Crystal; Space group; System; Method; Remark; Result; measured
MnFeNi4Si2; P4/mmm; -; DFT-HSE06; -; computed electronic band gap 0.00 eV; -
UAsS; P4/nmm, no. 129; -; DFT-PBEsol; -; mean atomic volume 19.1 Å³/atom; volume 20.18 Å³/atom (diffraction)
CsBaSb; P63/mmc; -; DFT-PBEsol; -; elastic Debye temperature θ_D 167.1 K; -
Po3P2; R-3m, no. 166; -; r²SCAN+D3(BJ); doubtful; density of electronic states g(E) within roughly 0.4 eV on either side of the Fermi level 0.277 states/eV per atom; -
ZrTiSe2H2Br2; R3m; 2 + 2 superlattice; HSE06+D3; -; mean atomic volume 18.0 Å³/atom; -
TbYCuInC; Pmmm; 1 + 1 superlattice; MVS; -; magnetization M 1.25 μ_B/atom; -
GaNi4FeMnSi; P4/mmm, no. 123; SL with (m, n) = (1, 1); DFT (LDA); -; magnetization M 0.91 μ_B/atom; -
CrWB8; P2/m; 1 + 1 superlattice; DFT-PBEsol; -; ΔH_f -0.23 eV atom⁻¹; -